Calculated properties

Calculations on RbMnBi (P4/nmm) with GGA-PBEsol (remark: not the ground state; doubtful) yield a magnetocrystalline anisotropy K per atom (K > 0 for an easy axis) of -0.930 meV/atom and a uniaxial magnetocrystalline anisotropy constant K$_u$ (positive for easy axis) of -4.561 MJ/m³.

Calculations on LaInBi$_2$ (P6/mmm, #191) with MACE-MPA-0 (machine-learned potential) yield an elastic stiffness coefficient c$_{44}$ of 16.25 GPa, a Poisson's ratio ν$_H$ in the Hill approximation of 0.345, a longitudinal sound velocity v$_l$ (polycrystalline) of 2.808 km s⁻¹, a v$_t$ (polycrystal) of 1.367 km s⁻¹ and a Debye characteristic temperature from elastic data of 142.1 K.

Calculations on Ba$_2$FePbO$_6$ (Fm$\bar{3}$m, #225) (12 GPa) with GGA-PBEsol (remark: not the ground state) yield a cell volume per atom of 12.7 Å³ per atom.

Calculations on Pt3Ni4Cu (I4/mmm) with GGA-PBEsol yield a lowest zone-center optical phonon frequency (negative if imaginary) of 93.24 cm-1.

With SevenNet-l3i5 (machine-learned potential), we obtain for NaRhF6 (R-3) a lowest zone-center optical phonon frequency (negative if imaginary) of 71.86 cm-1.

With revPBE0, we obtain for Hf$_2$S$_3$Se (Pm, #6) a calculated lowest direct bandgap of 2.467 eV.

With GGA-PBEsol, we obtain for Cr$_5$Mn (Cmmm, #65) (remark: doubtful) a D(E) averaged from about 0.2 eV below to about 0.2 eV above E$_F$ of 0.906 states/eV per atom and a largest local magnetic moment (spin contribution) of 0.452 μB.

Calculations on a two-dimensional crystal of CuCl$_2$ (copper(II) chloride) (uniaxial ΔL/L$_0$ = -1.2% along the in-plane direction orthogonal to a shortest lattice vector) with r²SCAN (remark: doubtful: the run may have ended in a false, metastable or unconverged electronic or spin state) yield a vacuum work function of 6.74 eV.

With DFT-LDA, we obtain for monoclinic benzene (C$_6$H$_6$) (4 GPa) an electron effective mass of 0.89 m₀.

With r2SCAN+D3(BJ)-ATM, we obtain for Na$_2$H$_{11}$PO$_8$ (Pmn2$_1$, #31) (uniaxial [100] strain of +3%) a cell volume per atom of 9.4 Å³ per atom. In experiments on unstrained Na2H11PO8 (Pmn21), the volume is 9.72 Å³/atom (diffraction).

With r²SCAN, we obtain for RhRu$_7$ (Fm$\bar{3}$m, #225) a cell volume per atom of 13.6 Å³ per atom.

Calculations on Ni$_8$AuCoSn$_2$ (P3m1, #156) with MACE-MPA-0 (machine-learned potential) yield an elastic stiffness coefficient c$_{11}$ of 256.4 GPa, an elastic stiffness coefficient c$_{12}$ of 142.2 GPa, an elastic stiffness coefficient c$_{13}$ of 105.7 GPa, an elastic stiffness coefficient c$_{33}$ of 269.2 GPa and an elastic stiffness coefficient c$_{44}$ of 22.06 GPa.

Calculations on PbO2 (Pnma) (+1% uniaxial strain along [010]) with HSE (remark: doubtful) yield a calculated lowest direct bandgap of 0.567 eV.

Calculations on Li$_6$PO$_5$I (F$\bar{4}$3m, #216) with GW (G₀W₀@HSE06) yield a calculated lowest direct bandgap of 8.393 eV.

With GGA-PBEsol, we obtain for PtN2 (Pa-3) (+1% uniaxial strain along [001]) (remark: doubtful) a hole effective mass (harmonic mean over directions) of 0.259 m₀.

With SevenNet-l3i5 (machine-learned potential), we obtain for chalcopyrite AgAlSe2 (I-42d) (+1% biaxial strain in the (001) plane, other dimensions held) a strain energy of 1.687 meV/atom and an avg. in-plane stress (+ = tension) of 1.043 GPa.

Calculations on LiMgLa$_2$Rh$_2$Si$_4$ (C222, #21) with HSE yield a calculated energy band gap of 0.00 eV.

Calculations on fcc cobalt with r²SCAN yield a theoretical density of 9.034 g/cm^3, a mean NN distance of 2.484 Å, an a of 3.512 Å and a shortest Co–X distance (X any atom) of 2.484 Å. Experiment gives it a density of 8.8 g/cm³ (fcc, 298 K) and a = 3.554 Å (fcc, X-ray diffraction).

Calculations on Mn2FeAl3 (P4/mmm) (-2% biaxial strain in the (001) plane) with SOGGA yield a D(E) averaged from about 0.4 eV below to about 0.4 eV above E$_F$ of 0.869 states/eV per atom and a largest local magnetic moment (spin contribution) of 2.050 μB.

With SCAN, we obtain for BaPbZr2O6 (Amm2) a calculated lowest direct bandgap of 4.237 eV.

Calculations on MgO (magnesium oxide) (Pm$\bar{3}$m, #221) (16 GPa) with optB88-vdW yield a calculated energy band gap of 2.92 eV. Experiment gives MgO (cubic, Fm-3m) at ambient pressure a band gap of 7.5 eV.

Calculations on AgGe$_2$As$_3$ (Cc, #9) with r²SCAN yield a cell volume per atom of 23.9 Å³ per atom.

With PET-OMat-S (machine-learned potential), we obtain for Ti$_4$CoHg$_3$ (P4/mmm, #123) (at the lattice parameters of Ti$_4$CoZn$_3$) an elastic stiffness coefficient c$_{44}$ of 2.24 GPa and a Poisson's ratio ν$_H$ in the Hill approximation of 0.467.

Calculations on Co4SiGe (Pmc21) with HSEsol (remark: doubtful: the cell isn't fully relaxed) yield a total magnetic moment per atom of 0.94 μ_B/atom.